Computed values

With GGA-PBEsol, we obtain for TlMgZnBO3Br2 [No. 146] a calculated bandgap energy of 3.2 eV.
With HSE03, we obtain for ScInS2 [No. 160] an atomic volume of 23 Å³/atom.
Calculations on BeHg6Se5Te2 [No. 160] with SevenNet-l3i5 (machine-learned potential) yield an arithmetic mean of the Voigt and Reuss shear moduli of 12.61 GPa, a VRH Young's modulus of 34.38 GPa, an elastic tensor component C11 of 60.39 GPa, an elastic tensor component C12 of 33.07 GPa, an elastic tensor component C13 of 29.82 GPa and an elastic tensor component C33 of 71.87 GPa.
Calculations on Li2BrClF8 [P-4] with r²SCAN yield a ΔHf of -1.6 eV per atom.
With GGA-PBEsol, we obtain for Ba4Ge3O10 [No. 139] (+1.5% strain applied along the [110] axis) an atomic volume of 13 Å³/atom.
With r²SCAN, we obtain for Zn2CdAl2 [I4/mmm] a ΔHf of 0.1 eV per atom.
With GGA-PBEsol, we obtain for CsScS2 [No. 194] a ΔHf of -1.8 eV per atom.
With DFT-LDA, we obtain for Cs3AuSeS [No. 161] an effective mass of electrons of 0.42 m_0.
With r²SCAN, we obtain for Ba2NaIn [Fm-3m] a calculated bandgap energy of 0.0 eV.
Calculations on TlIn3P2Bi2 [No. 5] with MACE-MPA-0 (machine-learned potential) yield a bulk modulus B0 of 41 GPa.
Calculations on LiHg2TlSe2S2 [No. 5] with GGA-PBEsol yield a ΔHf of -0.4 eV per atom.
With DFT-LDA, we obtain for Mn3Sn [No. 221] (remark: not the ground state; doubtful: it includes the strain energy of another functional's geometry) a ΔHf of 0.6 eV per atom.
With DD-PBE0+SOC, we obtain for ordered Hf0.5Ti0.5O2 [No. 109] a calculated bandgap energy of 4.1 eV. In experiments on Hf0.5Ti0.5O2 (orthorhombic, Pbcn), the optical gap is 3.42 eV (nanostructure, nanocrystalline sputtered film, allowed indirect transition, optical transmission).
Calculations on RhSn2 [I4/mcm] (+3% biaxial strain in the (110) plane) with WC yield a lowest zone-centre optic mode frequency (negative when imaginary) of 81.59 cm^-1.
With PET-OMat-S (machine-learned potential), we obtain for Heusler MgNi2In [Fm-3m] an atomic volume of 15 Å³/atom.
With GGA-PBEsol, we obtain for NbCoCu4 [F-43m] a bulk modulus B0 of 199 GPa.
Calculations on HgGa4P4Te [No. 160] with SCAN (remark: doubtful: it includes the strain energy of another functional's geometry) yield a ΔHf of -0.3 eV per atom.
Calculations on Pb3Ge2S3Se2 [No. 160] with GGA-PBEsol (remark: doubtful: the gap is so narrow that the bands may be crossed or inverted) yield a calculated bandgap energy of 0.1 eV.
Calculations on zinc-blende Si0.5Ge0.5 with HSE yield a calculated direct band gap of 2.591 eV.
With r²SCAN, we obtain for ordered Cd0.5Mg0.5S0.5Te0.5 [No. 25] (-2.25% (100) biaxial strain, out-of-plane dimension fixed) a lowest zone-centre optic mode frequency (negative when imaginary) of 51.34 cm^-1, a direction-averaged optical dielectric constant of 5.447 and a mean long-wavelength refractive index of 2.334.
Calculations on ZrAuGe2 [No. 123] with GGA-PBEsol yield an atomic volume of 17 Å³/atom.
Calculations on InSbGeTe4 [No. 160] (under biaxial strain of -1% in the (0001) plane) with r2SCAN+rVV10 yield a unit-cell parameter a of 4.210 Å, a unit-cell edge length c of 41.10 Å, a density of 6.471 g/cm3, a mean NN distance of 2.935 Å, a smallest first-neighbour distance of antimony of 2.972 Å and a largest Sb–ligand distance in the first coordination shell of 3.193 Å. When unstrained InSbGeTe4 (trigonal) is measured, the density is 6.4722 g/cm³ (X-ray density from lattice parameters).
Calculations on ZrCu3S4 [No. 215] with DFT-LDA (remark: doubtful: the average over energy may be far from the value at the Fermi level itself, and can even change the other way) yield a DOS near EF (about ±0.2 eV) of 0.913 states/eV per atom.
With SevenNet-0 (machine-learned potential), we obtain for Ta3Al5 [Cmmm] an arithmetic mean of the Voigt and Reuss shear moduli of 25.85 GPa, a VRH Young's modulus of 73.26 GPa, a ν_VRH of 0.417, a polycrystalline P-wave velocity of 4.618 km s⁻¹, an aggregate shear-wave velocity VS of 1.741 km s⁻¹ and a Debye temperature ΘD from the average sound velocity of 231.0 K.
Calculations on Ga3BP3Sb [No. 38] (with the lattice vectors of Al3BP3Sb) with RS-DDH yield a calculated direct band gap of 1.371 eV.
Calculations on BaV2O6 [No. 55] with PET-OMat-S+D3(BJ) (machine-learned potential) (remark: doubtful: it relaxed to a cell whose proportions differ from the given one's by over 8%) yield a lowest zone-centre optic mode frequency (negative when imaginary) of 31.82 cm^-1.
Calculations on W2Mo2Te3S3Se2 [Pm] with GLLB-SC yield a calculated bandgap energy of 1.2 eV.
Calculations on AuCuSn [No. 44] with GGA-PBEsol yield a bulk modulus B0 of 87 GPa.
Calculations on Mg2Bi3As [C2] with r²SCAN yield an orientationally averaged effective hole mass (harmonic average) of 0.155 m_0.
With GGA-PBEsol, we obtain for ScSbSe [P4/nmm] a lowest zone-centre optic mode frequency (negative when imaginary) of 47.32 cm^-1.
With GGA-PBEsol, we obtain for BeZnGe2As4 [No. 82] (-0.5% strain applied along the [110] axis) an atomic volume of 21 Å³/atom.
Calculations on Te2O3F2 [No. 2] (under biaxial strain of +2% in the (001) plane) with r2SCAN+D3(BJ) (remark: doubtful) yield a unit-cell parameter a of 5.211 Å. Experimentally, Te2O3F2 (P-1) has a = 5.153, b = 6.257, c = 6.888 Å (single crystal, single-crystal X-ray diffraction, on the paper's own axes).